DFT results

DFT-PBEsol run on rhombohedral Cu4Ni (R-3m, No. 166), uniaxial strain ∥ [0001]: -1.2% finished: volume = 11 Å³ per atom
rev-vdW-DF2 run on hexagonal WTaSe2Te2 (P-6m2, No. 187), at a pressure of 6 GPa finished: volume = 21 Å³ per atom
DFT-PBE run on MgZn6O7 (Cm), +1% biaxial strain in the (001) plane finished: volume = 12 Å³ per atom
CHGNet 0.3.0 (machine-learned potential) run on Ag5CuSn6 (P-3m1) finished: volume = 23 Å³ per atom
PET-OMat-S (machine-learned potential) run on monoclinic Ga3YN4 (C2/m, No. 12) finished: volume = 11 Å³ per atom
DFT (LDA) run on cubic AlInPt (F-43m, No. 216), +2.4% (001) biaxial strain finished: volume = 20 Å³ per atom
DFT-PBEsol run on rhombohedral ordered CdSe0.4Te0.6 (R3m, No. 160) finished: volume = 32 Å³ per atom
rSCAN run on Cr2NbMoN4 (P3m1), +1.5% biaxial strain in the (0001) plane finished: volume = 9 Å³ per atom
DFT-PBE run on rhombohedral ordered GeSe0.5Te0.5 (R-3m, No. 166) finished: volume = 25 Å³ per atom
SevenNet-l3i5 (machine-learned potential) run on 3C-SiC (F-43m, No. 216) finished: volume = 11 Å³ per atom [experiment: volume = 10.35 Å³/atom (diffraction)]
DFT-PBEsol run on hexagonal MoReO6 (P6/mmm, No. 191) finished: volume = 15 Å³ per atom
DFT-PBEsol run on monoclinic Pb2SeSO6 (Pm, No. 6) finished: volume = 15 Å³ per atom
CHGNet 0.3.0 (machine-learned potential) run on tetragonal Sn2BiKO6 (P4/mmm, No. 123) finished: volume = 14 Å³ per atom
GFN1-xTB (tight binding) run on SnGeSi4 (P3m1), +0.75% uniaxial strain along [1-100] finished: volume = 24 Å³ per atom
optB88-vdW run on orthorhombic SnS (Imm2, No. 44) finished: volume = 26 Å³ per atom [experiment: SnS (Pnma): volume = 24.31 Å³/atom (diffraction)]
revTPSS run on tetragonal ordered Sc0.5Al0.5YN2 (P-42m, No. 111) finished: volume = 15 Å³ per atom
DFT-PBEsol run on BeZn3S4 (P3m1), +2% biaxial strain in the (11-20) plane finished: volume = 18 Å³ per atom
CHGNet 0.3.0 (machine-learned potential) run on rock-salt CdO finished: volume = 14 Å³ per atom [experiment: volume = 12.95 Å³/atom (diffraction)]
DFT-PBEsol run on orthorhombic Ir5Ru3 (Amm2, No. 38), +2.4% (001) biaxial strain finished: volume = 14 Å³ per atom
MACE-MPA-0 (machine-learned potential) run on orthorhombic NbAlO4 (Pnc2, No. 30), -1.5% (100) biaxial strain finished: volume = 10 Å³ per atom
PET-MAD-S 1.6 (machine-learned potential) run on BaSnO2S (P4/mmm), at 10 GPa finished: volume = 16 Å³ per atom
DFT (r2SCAN) run on monoclinic Ta3LuO9 (P2_1/m, No. 11) finished: volume = 12 Å³ per atom
DFT-PBEsol run on monoclinic CrPdO2 (C2/m, No. 12) finished: volume = 11 Å³ per atom
PBE+D3(BJ) run on WVSe4 (P-3m1) finished: volume = 20 Å³ per atom